orthorhombic PtNa₂Se₂ (space group Cmc2₁) by DFT-r2SCAN -> εs 11.9
tetragonal Ga₄Ni₃CoGe₄ (space group I-42m), -3.6% uniaxial deformation along [110] by PET-OMat-S (machine-learned potential) -> volume 14.6 Å3/atom
orthorhombic LaGe (lanthanum monogermanide) (space group Pnma), in the ZrGe lattice by DFT-HSE06 -> electronic density of states near the Fermi level (within about 0.2 eV) 0.571 states/eV per atom
monoclinic Pt₅Ge (space group C2/m) by vdW-DF3-opt1 -> electronic density of states near the Fermi level (within about 0.2 eV) 0.895 states/eV per atom
rhombohedral ordered In₀.₅Ga₀.₅F₃ (space group R-3) by DFT-r2SCAN -> CBM effective mass 0.51 m0
orthorhombic Ag₂PS₃ (silver hexathiohypodiphosphate) (space group Imm2), in the Ag₂AsS₃ lattice by HSEsol (remark: doubtful: it relaxed to a cell whose proportions differ from the given one's by over 8%) -> electronic density of states near the Fermi level (within about 0.2 eV) 0.077 states/eV per atom
trigonal WTaS₃Se (space group P3m1) by r2SCAN+D3(BJ) -> electronic density of states near the Fermi level (within about 0.2 eV) 0.406 states/eV per atom
Fe2Zn2OTe3 (space group C222) by DFT-PBEsol -> formation energy -0.16 eV per atom
trigonal SnHfO (space group P3m1) by DFT-HSE06 -> electronic density of states near the Fermi level (within about 0.2 eV) 0.230 states/eV per atom, mean Fermi speed 8.899 10⁵ m/s
tetragonal Al₂W₃TaTi₄ (space group P4mm) by MACE-MPA-0 (machine-learned potential) -> G_VRH 68.08 GPa, Young's modulus (Voigt–Reuss–Hill average) 177.9 GPa, elastic constant C11 231.3 GPa, elastic constant C12 133.7 GPa, elastic constant C13 106.8 GPa, elastic constant C33 224.5 GPa
monoclinic NaSbO₂ (sodium antimonite) (space group C2/c) by DD-PBE0 -> calculated bandgap 2.80 eV
triclinic FeN₄ (iron tetranitride) (space group P-1) by DFT-r2SCAN (remark: without LO-TO splitting) -> maximum zone-center phonon frequency (no LO-TO splitting) 1201 cm-1
orthorhombic MoMn₂ (space group Fmmm) by DFT-r2SCAN (remark: doubtful) -> net spin moment 1.66 μ_B/atom
monoclinic V₂SnO₆ (space group C2/c), in the SnNb₂O₆ lattice by DFT-r2SCAN -> mean nearest-neighbour distance 1.761 angstrom, avg. NN distance at the V site (6 neighbors) 1.990 angstrom
tetragonal Ti₂HfPb₃O₉ (space group P4mm) by HISS -> calculated bandgap 3.52 eV
rhombohedral AuPd (space group R-3m) by DFT-PBEsol -> volume 15.8 Å3/atom
tetragonal ordered SrCdSi₀.₅Ge₀.₅ (space group P4mm) by PET-MAD-S 1.6 (machine-learned potential) -> formation energy -0.46 eV per atom
rhombohedral YKTe₂ (space group R3m) by r2SCANh -> calculated bandgap 2.26 eV
Au3ZnAl2 (space group P4/mmm) by DFT-HSE06 -> electronic density of states near the Fermi level (within about 0.2 eV) 0.230 states/eV per atom
cubic CuPdYMg (space group F-43m) by PET-OMAD-S (machine-learned potential) (remark: without LO-TO splitting) -> maximum zone-center phonon frequency (no LO-TO splitting) 233 cm-1
Mn3Ga (space group Fm-3m) by DFT-r2SCAN -> electronic density of states near the Fermi level (within about 0.2 eV) 0.597 states/eV per atom, mean Fermi speed 3.863 10⁵ m/s, spin polarisation of the electronic states near the Fermi level -9.99 %, highest spin moment of any atom 3.878 Bohr magnetons [measured: Mn3Ga (I4/mmm): ordered moment 3 μB (powder, for Mn, neutron diffraction)]
rhombohedral ZnCuBa₂ (space group R3m) by DFT-r2SCAN -> electronic density of states near the Fermi level (within about 0.2 eV) 0.862 states/eV per atom, mean Fermi speed 3.753 10⁵ m/s, Drude ħω_p (rms average over x, y and z) 3.496 eV, in-plane Drude plasma frequency 3.712 eV, ωp ∥ c 3.021 eV, bulk resistivity × MFP, directional mean 18.97 10⁻¹⁶ Ω m²
TiN (titanium nitride), (111)-plane biaxial strain: +2% by SCAN+rVV10 -> volume 9.7 Å3/atom [measured: unstrained TiN (Fm-3m): volume 9.51 Å³/atom (diffraction)]
tetragonal NiRh₂Al (space group P4/mmm) by PET-OMat-S (machine-learned potential) -> volume 13.0 Å3/atom